DFT results

When rubidium titanium oxide (RbTiO3) (C2/m, No. 12) is calculated with r2SCAN, the net magnetic moment μ is 0.00 μB/atom.
Measurements on OsB2 (Pmmn) find a volume of 9.14 Å³/atom (diffraction). When hexagonal osmium diboride is calculated with r2SCAN, the V/N is 9.0 Å³/atom.
When the KHTe2O6F2(010) surface (P1, No. 1) is calculated with r2SCAN+rVV10, the surface energy per unit area is 0.30 J m-2.
We ran r2SCAN on Zr2CTe (P63/mmc) and found that its net magnetic moment μ is 0.00 μB/atom.